## InAlS3 (R3c), (11-20) surface, 12.7 Å film
GGA-PBE results
VBM depth below vacuum: 6.4 eV

## ordered In0.75Ga0.25Se (Pm), freestanding sheet, 2 layers thick
PBE+D3(BJ) results
remark: doubtful
VBM depth below vacuum: 5.7 eV

## SnSiO4 (Cmmm), (010) surface, 6.4 Å film
GGA-PBEsol results
VBM depth below vacuum: 7.6 eV

## ordered Mg0.5Zn0.5Se (11-20) (R3m), d_slab = 6.1 Å
PBEsol+D3(BJ) results
VBM depth below vacuum: 5.8 eV

## fluorite calcium fluoride (311), d_slab = 9.7 Å
HSE06@PBE results
VBM depth below vacuum: 9.2 eV
measured: CaF2 (Fm-3m): ionisation energy 11.96 eV (printed as work function, Fermi energy plus half the gap)

## Tl2As2TiS6 (10-10) (P-3), d_slab = 5.7 Å
PW91 results
VBM depth below vacuum: 4.8 eV

## CuLiS (11-20) (P63/mmc), d_slab = 7.8 Å
r²SCAN results
VBM depth below vacuum: 5.5 eV

## anhydrite (calcium sulfate) (Cmcm), (100) surface, d_slab = 10.5 Å
PBE0@PBE results
VBM depth below vacuum: 9.1 eV

## α-cristobalite SiO2 (P41212), (100) surface, 12.7 Å film
GGA-PBE results
VBM depth below vacuum: 6.9 eV
measured: SiO2 (amorphous): ionisation energy 9.4 eV

## MoAsBr (R3m), sheet, 1 layer
PBE+D3(BJ) results
remark: doubtful
VBM depth below vacuum: 5.9 eV

## 2H-tungsten disulfide (P63/mmc), freestanding sheet, 2 layers thick
LAK results
VBM depth below vacuum: 5.5 eV
measured: WS2 (R3m): ionisation energy 5.74 eV (film, 1 layer)

## ZnLa2P2Te (P-6m2), (11-20) surface, 4.6 Å film
RPBE results
VBM depth below vacuum: 4.6 eV

## germanium monosulfide, neutral antisite Ge on the S sublattice in a sheet, supercell of 32 atoms
GGA-PBE results
VBM depth below vacuum: 4.9 eV

## ScYN2 (010) (C2/m), d_slab = 5.0 Å
GGA-PBEsol results
VBM depth below vacuum: 3.1 eV

## ordered InP0.6Sb0.4 (100) (Imm2), d_slab = 6.5 Å
PBEsol+D3(BJ) results
VBM depth below vacuum: 4.9 eV

## CoIrGeSi (100) (P21), d_slab = 4.6 Å
GGA-PBE results
VBM depth below vacuum: 4.8 eV

## ordered AlP0.4As0.6 (100) (I-4m2), d_slab = 4.0 Å
r²SCAN results
VBM depth below vacuum: 6.0 eV

## corundum-type gallium oxide (0001), d_slab = 6.7 Å
HSE06@PBE results
VBM depth below vacuum: 8.5 eV

## NaBiS2 (R-3m), (11-20) surface, 4.0 Å film
GGA-PBEsol results
VBM depth below vacuum: 4.9 eV

## silver copper sulfide (010) (Cmcm), d_slab = 13.4 Å
LDA results
VBM depth below vacuum: 5.0 eV

## LuLa3O6 (010) (Cm), d_slab = 5.8 Å
HSE results
remark: doubtful: the cell's symmetry or starting geometry may have kept it from a lower structure
VBM depth below vacuum: 4.6 eV

## B2CSe (R3m), freestanding sheet, 2 layers thick
LDA results
remark: doubtful
VBM depth below vacuum: 4.4 eV

## titanium dioxide, (001)-oriented slab, ca. 9 Å thick, outermost oxygen exchanged for sulfur
GGA-PBE results
VBM depth below vacuum: 7.2 eV

## 1T-hafnium disulfide (P-3m1), freestanding sheet, 1 layer thick
r²SCAN results
VBM depth below vacuum: 6.7 eV

## Mg2YbSb2 (0001) (P-3m1), d_slab = 22.2 Å
GGA-PBEsol results
remark: 4f levels left out
VBM depth below vacuum: 3.8 eV

## MoSeTe (P63mc), freestanding sheet, 3 layers thick
rev-vdW-DF2 results
remark: doubtful
VBM depth below vacuum: 3.8 eV

## tetragonal lithium indium oxide (110), d_slab = 6.1 Å
HSE06@PBE results
VBM depth below vacuum: 6.7 eV

## t-zirconia (100), d_slab = 5.4 Å
LDA results
VBM depth below vacuum: 4.9 eV

## Ba2PCl (11-20) (R-3m), d_slab = 9.1 Å
GGA-PBEsol results
VBM depth below vacuum: 3.0 eV

## Cd3Se2Te (10-10) (P63mc), d_slab = 11.4 Å
PBE+D3(BJ) results
VBM depth below vacuum: 5.3 eV

## germanium disulfide (10-10) (P3221), d_slab = 11.5 Å
LDA results
VBM depth below vacuum: 6.3 eV

## clinopyroxene magnesium metagermanate (001) (C2/c), d_slab = 5.1 Å
HSEsol results
remark: doubtful: the cells may differ in a second way, such as a distortion that only some of them made, so their differences needn't come from the stated change
VBM depth below vacuum: 7.7 eV